crystal; space group; system; functional; average volume per atom [Å3/atom]; measured
TiSiO4 (titanium orthosilicate); I-4m2; -; MACE-MPA-0 (machine-learned potential); 10.3; -
SrCa3Ag6Ga2; R3m; -; r2SCAN meta-GGA; 21.9; -
Al5P3Sb2; R3m; -; PET-OMAD-S (machine-learned potential); 23.6; -
YScGeO5; C2/c; -; MACE-MPA-0 (machine-learned potential); 13.1; -
AlIn3S8; Cm; -; r²SCAN+D3(BJ); 21.8; -
AlGa2PSb2; I-4m2; -; DFT-LDA; 25.1; -
HgGa4Sb4Te; R3m; -1% uniaxial strain along [11-20]; DFT (PBEsol); 29.5; -
Ba2Sr2Bi2O; I4/mmm; -; PBEsol+D3; 33.4; -
Ga2NAs; P3m1; +1% isotropic strain within the (0001) plane; DFT-LDA; 16.4; -
Al4N3P; P-43m; +0.75% biaxial strain in the (001) plane; vdW-DF-cx; 13.0; -
Mg2CuSn; F-43m; -; DFT (PBEsol); 19.0; -
La2CoSn; R3m; +1.6% isotropic strain within the (11-20) plane; r2SCAN meta-GGA; 26.0; -
Cs2SiS3; C2/m; [010] axis strained uniaxially by -0.75%; PET-OMAD-S (machine-learned potential); 32.1; -
Ti3C2; P-3m1; -; PET-MAD-S 1.6 (machine-learned potential); 12.2; -
SrCa3O4; Pm-3m; -; r²SCAN+D4; 14.6; -
Rb4OSe; P4/mmm; -; r2SCAN meta-GGA; 34.0; -
cubic zinc sulphide; -; -; AFQMC; 19.6; volume = 19.09 Å³/atom (diffraction)
In2AlN3; P-3m1; -0.8% isotropic strain within the (0001) plane; SCAN; 11.0; -
monoclinic yttria; -; -; HSE06 hybrid DFT; 13.7; Y2O3 (Ia-3): volume = 14.87 Å³/atom (diffraction)
Zr2CuAs4; P-4m2; -1.5% biaxial strain in the (001) plane; r²SCAN+SOC; 18.3; -
TlInPBi; Cc; -; MACE-MPA-0 (machine-learned potential); 33.3; -
CaCd2Zn2Te5; R3m; +1.5% uniaxial strain along [0001]; HSE06 hybrid DFT; 34.5; -
Si2SnGe; Cc; [001] axis strained uniaxially by -2%; DFT (PBEsol); 23.5; -
LuLiO2; P6_3/mmc; -; r²SCAN+D3(BJ); 14.0; -